First-principles data

We ran DFT (PBEsol) on TaNb3CN3 [Pmm2] (+1% uniaxial strain along [001], other dimensions held) and found that its mean NN distance is 2.218 angstrom, its shortest center-to-vertex distance in the N coordination polyhedron is 2.207 angstrom and its distance from nitrogen to the furthest atom in its first coordination sphere is 2.285 angstrom.
We ran PET-OMat-S (machine-learned potential) on intermetallic TaCoCuAl [No. 99] and found that its bulk elastic modulus is 166 GPa.
We ran DFT-LDA on tetragonal SnO and found that its N(E) within ~0.2 eV of E_F is 0.050 states/eV per atom.
When zirconium nitride (Zr3N) [No. 167] is calculated with r2SCAN meta-GGA, the calculated bandgap energy is 0.00 eV.
We ran PBE+D2 on intermetallic CoAgAl [No. 156] (using the CoCuAl cell parameters) and found that its magnetic moment per atom is 0.26 Bohr magnetons per atom.
When Si5C2Ge2Sn [No. 160] is calculated with PET-MAD-S 1.6 (machine-learned potential), the average volume per atom is 17.3 Å^3/atom.
When GeBi2SeTe3 [No. 44] is calculated with DFT (PBEsol), the formation enthalpy is -0.10 eV per atom.
When sodium lithium tantalum oxide (NaLiTa2O4) [No. 164] (biaxial ε_∥ = +1.6%, (0001) plane) is calculated with DFT (PBE), the energy difference ΔE with respect to the unstrained lattice is 8.024 meV per atom and the average of the two in-plane principal stresses (tension taken as positive) is 7.638 GPa.
When ZnN4H8Br2 [No. 12] (biaxial ε_∥ = +2%, (001) plane) is calculated with r2SCAN meta-GGA, the average volume per atom is 10.6 Å^3/atom.
When potassium sodium lithium selenide (KNaLi2Se2) [No. 99] (biaxial ε_∥ = +1%, (001) plane) is calculated with DFT (PBE) (remark: doubtful), the static dielectric constant is 12.5.
In the lab, GaN (P63mc) shows a volume of 11.52 Å³/atom (diffraction). We ran revTPSS on GaN [P-6m2] and found that its average volume per atom is 10.0 Å^3/atom.
We ran DFT-LDA on rhenium molybdenum sulfide (ReMo3S8) [No. 44] and found that its average volume per atom is 16.7 Å^3/atom.
When zirconium tin selenide (ZrSn3Se8) [No. 164] (uniaxial [1-100] strain of +3%, laterally clamped) is calculated with PBE+D3(BJ), the energy difference ΔE with respect to the unstrained lattice is 5.908 meV per atom and the axial stress under uniaxial loading (tensile positive) is 2.610 GPa.
We ran r2SCAN meta-GGA on W3MoO12 [Pmm2] and found that its average volume per atom is 14.0 Å^3/atom.
When HfZrS2Se2 [No. 8] is calculated with HSE06 hybrid DFT, the calculated bandgap energy is 1.15 eV.
When Mg2STe [P4/mmm] is calculated with DFT (PBE), the density is 3.845 g cm⁻³, the mean NN distance is 2.808 angstrom, the lattice parameter a is 4.002 angstrom, the unit-cell parameter c is 5.616 angstrom and the mean distance d_avg of the 6 nearest atoms from the Mg site is 2.823 angstrom.